Computed values

Crystal & Space group & Case & Functional & Remark & Result & expt. \\
\hline
Zr2N & P42/mnm & (001) surface, 8.2 Å film & rev-vdW-DF2 & - & surface energy 2.44 J m-2 & - \\
wurtzite HgS & - & (11-20) surface, 6.2 Å thick layer & HSE06 hybrid DFT & doubtful: the cells may differ in a second way, such as a distortion that only some of them made, so their differences needn't come from the stated change & theoretical E$_g$ (direct) 3.333 eV & bulk HgS (hexagonal, P3121): band gap = 2.0 eV (300 K) \\
delta-GaSe & P6$_3$mc & freestanding sheet, 1 monolayer & rev-vdW-DF2 & - & conduction-band effective mass 0.15 m_0 & - \\
TaNbMn4 & F-43m & neutral Nb vacancy, 24-atom cell & DFT (PBEsol) & doubtful & total spin magnetic moment of the cell 0.008 Bohr magnetons & - \\
M'-TaYO$_4$ & P2/c & (010) surface, 16.3 Å thick layer & DFT (PBEsol) & - & ionisation energy 7.63 eV & - \\
Al$_6$Ag & R-3 & - & DFT (PBEsol) & without LO-TO splitting & maximum zone-center phonon frequency (no LO-TO splitting) 293 cm-1 & - \\
tetragonal rutile VO$_2$ & - & - & optB86b-vdW+U & - & magnetic moment 0.33 μB/atom & - \\
ZnSiN$_2$ & R-3m & (11-20) surface, 5.6 Å thick layer & DFT (PBE) & doubtful: it includes the strain energy of another functional's geometry & surface energy 1.21 J m-2 & - \\
Bi$_2$SnTe$_4$ & - & freestanding sheet & DFT (PBE) & - & ionisation energy 5.16 eV & - \\
Ag$_2$As$_2$S$_3$Te$_3$ & Cm & - & r2SCAN meta-GGA & - & near-Fermi-level density of states (DOS, window half-width ≈ 0.4 eV) 0.238 states/eV per atom & - \\
HgCu$_2$SiSe$_4$ & C2 & - & DFT (PBE) & - & theoretical band gap 0.00 eV & - \\
AlScO$_3$ & R3c & - & DFT (PBEsol) & - & elastic Debye temperature θ$_D$ 786.7 K & - \\
Nb & Im-3m & - & DFT (PBE) & - & cell volume per atom 18.2 Å³ per atom & volume = 18.07 Å³/atom (diffraction) \\
GaInCdSe$_4$ & I-4 & Pb dopant on a Ga site (Pb$_{\mathrm{Ga}}$), sublattice concentration 1/5 & DFT-LDA & doubtful: it includes the strain energy of another functional's geometry & substitutional energy 1.61 eV & - \\
AsP$_3$ & R-3m & - & rev-vdW-DF2 & - & cell volume per atom 18.2 Å³ per atom & - \\
Ag & - & (110) surface, 8.6 Å thick layer & rev-vdW-DF2 & - & work function φ 4.51 eV & work function = 4.52 eV (single crystal, (110) face, photoelectric) \\
ZrGeO$_4$ & I-4m2 & - & r2SCAN+rVV10 & doubtful: it includes the strain energy of another functional's geometry & E$_{form}$ -2.72 eV per atom & - \\
MoZrSe$_4$ & P-6m2 & Te dopant on a Se site (Te$_{\mathrm{Se}}$) (next to 3 Zr), sublattice concentration 1/16 & rVV10 & doubtful: the average over energy may be far from the value at the Fermi level itself, and can even change the other way & near-Fermi-level density of states (DOS, window half-width ≈ 0.4 eV) 0.292 states/eV per atom & - \\
rock-salt HfC & - & - & r2SCAN meta-GGA & - & near-Fermi-level density of states (DOS, window half-width ≈ 0.4 eV) 0.123 states/eV per atom; VRH shear modulus G 194.6 GPa; E$_{VRH}$ 461.8 GPa; stiffness matrix element C11 516.2 GPa; stiffness matrix element C12 110.6 GPa; stiffness matrix element C44 189.2 GPa & shear modulus = 193 GPa (300 K), Young's modulus = 480 GPa (ceramic), C11 = 500 GPa, C12 = 114 GPa (B1 NaCl, 298 K), C44 = 180 GPa \\
rhombohedral WS$_2$ & - & freestanding sheet, 1 monolayer & optB88-vdW & - & E$_{form}$ -0.96 eV per atom & - \\
MgY2NiAg & Cmmm & - & DFT (PBE) & - & E$_{form}$ -0.37 eV per atom & - \\
ordered Hf$_{0.5}$Ti$_{0.5}$O$_2$ & C2/m & (100) surface, 5.0 Å thick layer & PET-OMAD-S (machine-learned potential) & - & surface energy 1.26 J m-2 & - \\
TiO$_2$ & C222$_1$ & H dopant on an O site (H$_{\mathrm{O}}$) (site 3 of 3), sublattice concentration 1/24 & SevenNet-0 (machine-learned potential) & - & substitutional energy 4.93 eV & - \\
ordered In$_{0.75}$Ga$_{0.25}$Se & P3m1 & - & r2SCAN+D3(BJ) & - & E$_{form}$ -0.65 eV per atom & - \\